Calculated properties

ZnMg₆S₇ (space group I4̄m2) was studied in MACE-MPA-0 (machine-learned potential), where its bulk modulus B equals 58 GPa.
ordered Ge₀.₂₅Si₀.₇₅ (space group R3m) (-2% (0001) biaxial strain) was studied in DFT-PBEsol (remark: without LO-TO splitting), where its highest optical phonon frequency at Γ equals 510 cm^-1. Measurements on Ge0.25Si0.75 (diamond-type random alloy, Fd-3m) find a highest zone-centre phonon of 502 cm⁻¹ (film, 300 K, Raman scattering).
KLi2AuO2 (space group Ama2) was studied in MACE-MPA-0 (machine-learned potential), where its G_VRH equals 6.46 GPa, its Young's modulus E in the Hill approximation equals 17.94 GPa, its frequency of the highest optical mode at Γ in the computed cell equals 781.1 cm^-1 and its relative energy E_rel (reference: I4mm ordering) equals 128.2 meV atom⁻¹.
Within DFT-PBEsol, AgK₅S₃ (space group P6̄2m) is found to have an a-axis lattice constant of 8.462 Å, a cell length c of 4.649 Å, a ρ_calc of 2.301 g/cm³, a ⟨d_NN⟩ of 2.854 Å, a minimum first-shell distance around K of 3.007 Å and a longest K bond length in the first coordination shell of 3.329 Å.